Calculated properties

* NaScO2 (space group I-42d): DFT-HSE06 V/N 15 Å^3/atom [expt.: NaScO2 (R-3m): volume = 11.77 Å³/atom (diffraction)]
* Ta2Rh2In (space group I4/mmm): PET-OMAD-S (machine-learned potential) minimum optical phonon frequency ω_min at the Γ point (imaginary modes negative) 93.11 cm-1
* Al4BSb5 (space group Imm2): DFT-PBEsol (remark: without LO-TO splitting) ω_max(Γ) 528 cm-1
* ZnZr3Ti2 (space group P4/mmm): DFT-HSE06 density of states within about 0.2 eV of the Fermi energy 0.959 states/eV per atom
* SrSbH (space group R3m): DFT-PBEsol C44 23.12 GPa, ν_H 0.282, polycrystalline P-wave velocity 3.314 km s⁻¹, v_t (polycrystal) 1.825 km s⁻¹, θ_D from elastic constants 206.6 K
* Li2SnN2 (space group P-3m1): PBEsol+U calculated VBM–CBM gap 2.0 eV
* Ag2CdSnS4 (space group Pm), +3% uniaxial strain along [100]: DFT-r2SCAN a 6.983 angstrom, b-axis lattice constant 3.996 angstrom, unit-cell edge length c 7.167 angstrom, mass density 4.775 g/cc, average nearest-neighbor distance 2.451 angstrom, minimum first-shell distance around S 2.388 angstrom [expt.: unstrained Ag2CdSnS4 (orthorhombic): density = 4.9521 g/cm³ (X-ray density)]
* RuIr5 (space group Cmmm): MACE-MPA-0 (machine-learned potential) minimum optical phonon frequency ω_min at the Γ point (imaginary modes negative) 114.8 cm-1